{"formula": "schreibersite (triiron phosphide)", "xc": "rev-vdW-DF2", "volume [Å³ per atom]": 11.0}
{"formula": "orthorhombic SmCsGeSe₄", "sg": "P2₁2₁2₁, No. 19", "xc": "rev-vdW-DF2", "lattice constant a [Å]": 6.721, "lattice constant b [Å]": 7.091, "lattice constant c [Å]": 18.300, "experiment": "a = 6.707, b = 7.067, c = 18.334 Å (298 K, diffraction, on the paper's own axes)"}
{"formula": "orthorhombic Cs₂CuCl₄ (cesium tetrachlorocuprate)", "sg": "Pnma, No. 62", "xc": "revTPSS", "lattice constant a [Å]": 9.979, "lattice constant b [Å]": 7.739, "lattice constant c [Å]": 12.446, "experiment": "a = 9.65, b = 7.48, c = 12.35 Å (orthorhombic, 0.3 K, Pnma setting, quoted from earlier diffraction work, on the paper's own axes)"}
{"formula": "orthorhombic ZnGd₂BaO₅", "sg": "Pnma, No. 62", "xc": "DFT-PBE", "volume [Å³ per atom]": 14.6, "experiment": "volume = 14.36 Å³/atom (diffraction)"}
{"formula": "tetragonal CoZr₂", "sg": "I4/mcm, No. 140", "xc": "vdW-DF-cx", "magnetic moment [μB per atom]": 0.00}
{"formula": "palmierite-type strontium phosphate", "xc": "revPBE", "calculated band gap [eV]": 5.33}
{"formula": "orthorhombic CrAs (chromium arsenide)", "sg": "Pnma, No. 62", "xc": "DFT (LDA)", "formation energy [eV per atom]": -0.21}
{"formula": "otavite (cadmium carbonate)", "xc": "rev-vdW-DF2", "lattice constant a [Å]": 4.978, "lattice constant c [Å]": 16.221, "experiment": "a = 4.92, c = 16.295 Å (powder XRD)"}
{"formula": "tetragonal ZnCa₂Si₂O₇", "sg": "P-42₁m, No. 113", "xc": "PBE+D3", "static dielectric constant": 11.7, "experiment": "static permittivity = 11 (polycrystal, microwave measurement)"}
{"formula": "orthorhombic antimony trisulfide", "case": "based on the r²SCAN-rVV10 crystal structure", "xc": "CAM-B3LYP", "calculated band gap [eV]": 4.21, "experiment": "band gap = 1.62 eV"}
{"formula": "MgAl2O4 spinel", "sg": "Fd-3m", "xc": "revPBE+D3", "bulk modulus [GPa]": 188, "experiment": "bulk modulus = 197 GPa (spinel, adiabatic)"}
{"formula": "orthorhombic ZnEu₂BaO₅", "sg": "Pnma, No. 62", "xc": "HSEsol", "remark": "in its own antiferromagnetic order", "magnetic moment [μB per atom]": 0.00}
{"formula": "cubic YB₆ (yttrium hexaboride)", "sg": "Pm-3m, No. 221", "xc": "revPBE+D3", "isotropic shear modulus [GPa]": 80.9, "isotropic Young's modulus [GPa]": 211, "isotropic Poisson's ratio": 0.304, "elastic constant C11 [GPa]": 481, "elastic constant C12 [GPa]": 28.4, "elastic constant C13 [GPa]": 28.4, "experiment": "Young's modulus = 383 GPa"}
{"formula": "MoF5", "sg": "C2/m", "xc": "r2SCAN+rVV10", "volume [Å³ per atom]": 13.3, "experiment": "volume = 14.65 Å³/atom (diffraction)"}
{"formula": "orthorhombic KYTe₂O₆", "sg": "Pnma, No. 62", "case": "structure relaxed at the r²SCAN level", "xc": "HISS", "calculated band gap [eV]": 4.70}
{"formula": "tetragonal MnNa₂Ge₂Se₆", "sg": "I4/mcm, No. 140", "xc": "AM05", "lattice constant a [Å]": 7.874, "lattice constant c [Å]": 18.868, "experiment": "a = 7.772, c = 19.077 Å (153 K, diffraction)"}